Simulation summary

1. ZnSiN₂ (zinc silicon nitride) [R3m, rhombohedral], under 10 GPa: PBE+D3 volume 10.1 Å³ per atom
2. K4CuNiF8 [P4/mmm]: PBE+U formation energy -2.66 eV per atom
3. ordered MoS₀.₂₅Se₁.₇₅ [Pm, monoclinic], [100] axis strained uniaxially by -2%: rVV10 (remark: doubtful) electron effective mass 0.58 electron masses
4. antifluorite lithium telluride [Fm-3m, cubic], [001] axis strained uniaxially by +0.75%: rSCAN energy relative to the unstrained cell 0.151 meV/atom, uniaxial stress, positive in tension 0.306 GPa
5. ordered Cd₀.₇₅Zn₀.₂₅S₀.₇₅Se₀.₂₅ [R3m, rhombohedral], biaxially strained by +2.4% in the (10-10) plane: PBE energy relative to the unstrained cell 7.102 meV/atom, mean in-plane stress, positive in tension 1.963 GPa
6. Hf₂O₈SnZr [Pmm2, orthorhombic]: MACE-MPA-0 (machine-learned potential) lowest optical phonon at the zone centre (negative if imaginary) -84.24 cm⁻¹
7. La3YFe4O12 [Im-3m], on the lattice of La3YAl4O12: PBEsol mean distance to the nearest neighbour 2.030 Å, mean distance from the Fe site to its 6 nearest neighbours 1.876 Å
8. SnGe7Si4 [Cm]: MACE-MPA-0 (machine-learned potential) lowest optical phonon at the zone centre (negative if imaginary) 70.79 cm⁻¹
9. Cr₂Mn₄VW [R-3m, rhombohedral]: PBEsol formation energy -0.02 eV per atom
10. Hf₂NbSe₈Zr [P-4m2, tetragonal]: PBE (remark: doubtful) density of states within about 0.4 eV of the Fermi level 0.363 states/eV per atom
11. O₆Si₂Ti [C2, monoclinic], biaxially strained by -1% in the (001) plane: rigid-ion Morse (force field) energy relative to the unstrained cell 0.612 meV/atom, mean in-plane stress, positive in tension -0.704 GPa
12. Al₅NP₄ [Imm2, orthorhombic]: PBE hole mass (harmonic mean over directions) 0.440 m_e, shear modulus (Hill average) 52.58 GPa, Young's modulus (Hill average) 132.5 GPa
13. As₃GaIn₂ [P3m1, trigonal]: LDA volume 25.9 Å³ per atom
14. ordered Ba₀.₅Sr₀.₅TiO₃ [Amm2, orthorhombic]: PBEsol volume 12.3 Å³ per atom
15. ordered Si₀.₅Ge₀.₅ [Pmma, orthorhombic], biaxially strained by -2% in the (010) plane: GFN1-xTB (tight binding) lowest optical phonon at the zone centre (negative if imaginary) 77.87 cm⁻¹
16. GePdPt₃Si₃ [Pm, monoclinic], +3% equibiaxial strain in (010), other strain components zero: PBE density of states within about 0.2 eV of the Fermi level 0.285 states/eV per atom, energy relative to the unstrained cell 27.62 meV/atom, mean in-plane stress, positive in tension 8.623 GPa
17. YTe (yttrium monotelluride) [P-6m2, hexagonal], biaxially strained by +2.25% in the (0001) plane: PBE lowest optical phonon at the zone centre (negative if imaginary) 147.8 cm⁻¹
18. CrO₃ (chromium trioxide) [Ama2, orthorhombic]: PBE+D3(BJ) (remark: doubtful) hole mass (harmonic mean over directions) 2.583 m_e
19. cubic perovskite lead metastannate, under 4 GPa: r²SCAN (remark: doubtful) computed smallest direct gap 3.506 eV; vs observed: PbSnO3 (Fd-3m) at ambient pressure: band gap 2.8 eV (powder, UV-vis diffuse reflectance)
20. AlInGa6Sb8 [F-43m], at 0.5 GPa: PET-MAD-S 1.6 (machine-learned potential) volume 29.4 Å³ per atom
21. tetragonal rutile tin dioxide, +2.4% shear, axes [100] and [001]: PBEsol energy relative to the unstrained cell 1.958 meV/atom, shear stress 2.134 GPa
22. ordered Ge₀.₂₅Si₀.₇₅ [Fmm2, orthorhombic]: r²SCAN (remark: doubtful: it includes the strain energy of another functional's geometry) formation energy 0.12 eV per atom
23. ordered CuIn₀.₇₅Ga₀.₂₅O₂ [P2/m, monoclinic]: r²SCAN0 computed smallest direct gap 2.894 eV
24. Br₆GdY, 2D slab, +1% in-plane biaxial strain: PBE mean distance to the nearest neighbour 2.824 Å, height between the outermost atoms 3.236 Å, shortest distance from Br to its first shell of neighbours 2.820 Å, longest distance from Br to its first shell of neighbours 2.853 Å
25. AgHg [P2₁3, cubic]: PET-OMAD-S (machine-learned potential) formation energy 0.04 eV per atom
26. SrCaZr2O6 [I-42m]: PBEsol electron effective mass 0.91 electron masses
27. CrOCl (chromium(III) oxychloride) [P2/c, monoclinic]: HSE06 magnetic moment 0.00 μB per atom
28. Tl3SbS3 [R3m]: GW (G0W0@PBE) computed smallest direct gap 2.228 eV
29. INa₃S [Pm-3m, cubic]: GW (G0W0@PBE) computed band gap 4.16 eV
30. MoSSe [P-6m2, hexagonal]: r²SCAN+rVV10 computed smallest direct gap 0.977 eV
31. HfFeGe [P-62m]: r²SCAN magnetic moment 0.65 μB per atom
32. CoPt3Ni4Si8 [Cm], -0.5% uniaxial strain along [001]: SevenNet-0 (machine-learned potential) volume 13.4 Å³ per atom